Simulation summary

hybrid DFT (HSE06) gives neutral antisite bismuth on the tellurium sublattice (Bi_Te) (site 5 of 6) in a sheet of ScBiSb₂Te₆ (20-atom simulation cell) (remark: doubtful) a vacuum work function of 5.74 eV.

DFT (PBE) gives orthorhombic tridymite (SiO₂) [C222₁, orthorhombic] a ΔEf of -2.81 eV atom⁻¹. Experimentally, SiO2 (α quartz, P3121) has a formation enthalpy of -911 kJ/mol (298.15 K).

MACE-MPA-0+D3(BJ) (machine-learned potential) predicts that Ga8Se5S3 [P3m1] has a C44 of 11.61 GPa and a Poisson's ratio (Voigt–Reuss–Hill average) of 0.253.

DFT (PBEsol) gives a neutral Nb vacancy in VNbO4 [P-421m] (24-atom cell) a mean density of states in a window of roughly ±0.4 eV centred on EF of 0.245 states/eV per atom, a DOS spin polarization near EF of 70.13 %, a total spin moment per cell of 2.996 μB and a highest spin moment of any atom of 1.116 μB.

DFT (PBEsol) gives the (100) surface of La2Bi [I4/mmm] (6.9 Å film) a vacuum work function of 2.88 eV.

DFT (PBEsol) gives Ag [Fm-3m] a mean density of states in a window of roughly ±0.4 eV centred on EF of 0.302 states/eV per atom.

DFT (PBEsol) gives ullmannite-type PdSbSe a mean density of states in a window of roughly ±0.4 eV centred on EF of 0.405 states/eV per atom.

DFT (PBEsol) gives a bismuth dopant on a tin site (Bi_Sn) in a sheet of PtZrSnSe₆ (1 out of 4) a calculated largest gap near EF of 0.745 eV and a calculated HOMO-LUMO gap of 0.000 eV.

DFT (PBE) gives a neutral La vacancy in CsLaS2 [R-3m] (under +2% of biaxial strain in the (0001) plane (on the ordered crystal's own axes), 28-atom cell) a calculated largest gap near EF of 2.619 eV and a calculated HOMO-LUMO gap of 0.000 eV.

r2SCANh gives a neutral oxygen vacancy (V_O) (next to 2 Al and 1 Sc) in Sc₂GaAlO₆ [Cm, monoclinic] (30-atom simulation cell) a calculated largest gap near EF of 2.355 eV and a calculated HOMO-LUMO gap of 2.171 eV.

BLYP gives fcc Co a net spin moment of 1.64 Bohr magnetons per atom. In experiments on Co (Fm-3m), the saturation moment per atom is 1.7 μB (close-packed cubic).

PBE+D3(BJ) predicts that a neutral nitrogen interstitial defect (Nᵢ) in trigonal Se (27-atom simulation cell) has a largest atomic shift in the host crystal of 0.452 angstrom.

DFT (PBEsol) gives the (0001) β-Si₃N₄ surface (t_film = 4.4 Å) a mean nearest-neighbor separation of 1.676 angstrom, a height difference between the highest and lowest nuclei in the film of 3.634 angstrom and a shortest nearest-neighbor distance of 1.619 angstrom.

DFT (PBE) gives the (010) TiPtGe₂ surface [Pmc2₁, orthorhombic] (t_film = 19.4 Å) a mean density of states in a window of roughly ±0.2 eV centred on EF of 0.700 states/eV per atom.

DFT (r2SCAN) gives the (112̄0) wurtzite InP surface (t_film = 4.2 Å) a mean nearest-neighbor separation of 2.485 angstrom, a height difference between the highest and lowest nuclei in the film of 2.495 angstrom and a shortest nearest-neighbor distance of 2.485 angstrom.

DFT (PBE) gives the (001) rock-salt ZrC surface (t_film = 11.8 Å) a γ_surf of 1.59 J/m^2. Experimentally, ZrC (Fm-3m) has a mean surface energy of 0.9 J/m².

DFT (PBEsol) predicts that a (001)-oriented film of TaC (thickness ≈ 11 Å, V substituted for the outermost Ta) has a vacuum work function of 4.46 eV.

SCAN predicts that Pb2NiWO6 [Fm-3m] has a mh* (harmonic average over directions) of 0.682 m_0 and a highest spin moment of any atom of 1.703 μB.

PET-OMat-S (machine-learned potential) gives HfTiGe₂Si₂ [C2, monoclinic] an average volume per atom of 16.2 Å^3/atom.

DFT (LDA) predicts that a neutral antimony self-interstitial (Sbᵢ) in Al₄Sb₃P [P4̄3m, cubic] (32-atom host supercell, chemical potentials taken from the elemental phases) (remark: doubtful: it includes the strain energy of another functional's geometry) has an E_form of 2.58 eV.

DFT (PBE) gives a sulfur dopant on a nitrogen site (S_N) in Zr₄C₃N [R3̄m, rhombohedral] (1 out of 4) a mean density of states in a window of roughly ±0.4 eV centred on EF of 0.192 states/eV per atom.

bond-order (force field) predicts that the (11-20) surface of Cd4SeTe3 [R3m] (11.5 Å film) has a γ_surf of 0.59 J/m^2.

DFT (PBE) gives BiSbSe₃ [R3m, rhombohedral] (remark: doubtful: it includes the strain energy of another functional's geometry) a ΔEf of -0.30 eV atom⁻¹.

DFT (PBEsol) gives the (110) InAs surface (t_film = 4.3 Å) an ionization potential (IP) of 5.11 eV. Experimentally, the (110) surface of InAs (F-43m) has an ionisation energy of 5.42 eV ((110) face).

PBE+D3(BJ) gives a bromine dopant on a sulfur site (Br_S) (site 2 of 2) in Hf₂SSeTe₂ [Cm, monoclinic] (1 out of 4) a lattice parameter a of 26.42 angstrom, a unit-cell edge length b of 3.772 angstrom, a c lattice constant of 6.528 angstrom, an average of the 3 shortest interatomic distances from the doping site of 2.776 angstrom and a relative variation of the volume per atom of 0.656 %.

DFT (PBE) gives the (11-20) surface of Nb2CN [R-3m] (7.9 Å film) a mean density of states in a window of roughly ±0.2 eV centred on EF of 0.416 states/eV per atom.

DFT (r2SCAN) predicts that the (112̄0) CdGa₄As₄S surface [R3m, rhombohedral] (t_film = 4.0 Å) has a γ_surf of 0.52 J/m^2.

HSE03 gives the (010) SnGeSiN₄ surface [P2₁/m, monoclinic] (t_film = 7.9 Å) a calculated smallest valence-to-conduction band gap at the same k-point of 0.922 eV.

DFT (PBEsol) gives a neutral Mn vacancy in LiMnAs [P4/nmm] (24-atom cell, from the pure elements) an E_form of 1.22 eV.

DFT (r2SCAN) predicts that Ba₂LiInO₄ [P4/mmm, tetragonal] has a calculated largest gap near EF of 1.602 eV and a calculated HOMO-LUMO gap of 1.602 eV.

DFT (r2SCAN) predicts that a (100)-oriented film of ZrO₂ (thickness ≈ 10 Å, S substituted for the outermost O) has an electron affinity χ of 5.19 eV.

DFT (r2SCAN) gives Cs3Bi2Br9 [P-3m1] (remark: doubtful: it includes the strain energy of another functional's geometry) a ΔEf of -1.54 eV atom⁻¹.